| Compound | Space group | Case | Method | Calculated minimum direct band gap [eV] | experimental value |
|---|---|---|---|---|---|
| Ta2O5 | No. 55 | +3.38% [010]/[100] shear strain | GGA-PBE | 2.975 | unstrained Ta2O5 (Amm2): band gap 4.0 eV (powder, diffuse reflectance) |
| ZrCl4 | No. 13 | uniaxially strained by +1.2% along [100] | PBE+D3(BJ) | 3.594 | - |